Simulation summary

We ran PET-OMat-S (machine-learned potential) on PtCuSn2 (P-3m1) (+2% biaxial strain in the (0001) plane) and found that its volume per atom is 20.6 Å3/atom.

We ran rev-vdW-DF2 on InNbS2Se2 (Pm, monoclinic) (+0.75% [001] uniaxial strain) and found that its volume per atom is 24.3 Å3/atom.

When ThGe2 (I41/amd) (-2.25% biaxial strain in the (001) plane) is calculated with r²SCAN, the volume per atom is 22.5 Å3/atom.

We ran PET-OMAD-S (machine-learned potential) on Ni6Al7In2 (R3) (+1.2% uniaxial strain along [1-100]) and found that its volume per atom is 14.4 Å3/atom.

We ran GGA-PBEsol on Sn3Si3N8 (R3, rhombohedral) and found that its volume per atom is 12.2 Å3/atom.

We ran GGA-PBE on molybdenum niobium nitride (MoNb5N6) (P-6m2, hexagonal) and found that its volume per atom is 10.6 Å3/atom.

We ran SevenNet-0 (machine-learned potential) on iron lead tantalum oxide (FePb2TaO6) (Fm-3m, cubic) (remark: not the ground state) and found that its volume per atom is 13.2 Å3/atom.

When gallium scandium nitride (Ga5Sc3N8) (P3m1, trigonal) is calculated with PET-OMat-S (machine-learned potential), the volume per atom is 12.9 Å3/atom.

We ran r²SCAN on zirconium tungsten carbide (Zr3W3C5) (Cm, monoclinic) and found that its volume per atom is 12.5 Å3/atom.

We ran r²SCAN on zirconium titanium molybdenum silicide (ZrTiMo2Si4) (Pmm2, orthorhombic) (+2% [001] uniaxial strain) and found that its volume per atom is 15.9 Å3/atom.

We ran PBE+D3(BJ) on ZrPtP2Cl2 (Pm) (-0.5% uniaxial strain along [100]) and found that its volume per atom is 20.8 Å3/atom.

We ran GGA-PBE on Mo (I4/mmm, tetragonal) and found that its volume per atom is 16.1 Å3/atom. Experiment gives Mo (Im-3m) a volume of 15.58 Å³/atom (diffraction).

We ran PW91 on wurtzite InN (P63mc, hexagonal) and found that its volume per atom is 16.1 Å3/atom. Experimentally, InN (P63mc) has a volume of 15.39 Å³/atom (diffraction).

We ran GGA-PBE on intermetallic MnCo7 (Cmm2, orthorhombic) (+3% [100] uniaxial strain) and found that its volume per atom is 11.1 Å3/atom.

We ran GGA-PBEsol on In2GaN2As (Imm2) and found that its volume per atom is 17.3 Å3/atom.

When H2TeO4 (P212121, orthorhombic) (-2.25% isotropic strain within the (001) plane) is calculated with rev-vdW-DF2, the volume per atom is 11.1 Å3/atom.